Compound	Space group	System	Theory	Theoretical bandgap [eV]	experiment
RbCuZrSe₃	#63	-	HSEsol	0.94	band gap = 0.95 eV (diffuse reflectance)
ferroelectric Sn₂P₂S₆	-	on the r2SCAN structure	G0W0 from r2SCAN	3.28	-
chalcopyrite LiGaTe₂	-	on the r2SCAN+rVV10 structure	TASK	2.62	band gap = 2.31 eV (chalcopyrite)
calomel (HgCl)	-	on the r2SCAN+rVV10 structure	evGW0	4.19	band gap = 3.5 eV
Bi₂ZnB₂O₇	#32	on the r2SCAN structure	r2SCAN0	4.69	Bi2ZnB2O7 (phase not stated): band gap = 3.03 eV
Na2Ti6O13	C2/m	on the r2SCAN structure	CAM-B3LYP	7.78	band gap = 3.5 eV (powder)
Ba9SrTi10O30	P4	-	PBE0	4.12	-
antifluorite Na₂Se	#225	on the r2SCAN+rVV10 structure	HISS	3.45	-
klockmannite CuSe	-	-	PBE0	0.00	-
BiMn2O5	Pbam	-	optB88-vdW	0.79	band gap = 1.2 eV (approximate value)
chalcopyrite CdGeP2	I-42d	-	OFR2	0.97	band gap = 1.8 eV (0 K)
Na₂CdGe₂S₆	#9	-	r2SCAN+rVV10	2.78	-
rock salt NaI	-	-	HSE06, corrected for spin-orbit coupling	4.29	band gap = 5.9 eV (300 K, Tl-activated scintillator)
BaHgSe₂	#26	on the r2SCAN+rVV10 structure	r2SCANh	1.62	band gap = 1.56 eV (optical diffuse reflectance spectroscopy)
monazite-type SrSeO₄	-	-	r2SCAN0	7.44	-
normal spinel MgAl₂O₄	-	on the r2SCAN structure	an optimally tuned hybrid	8.98	-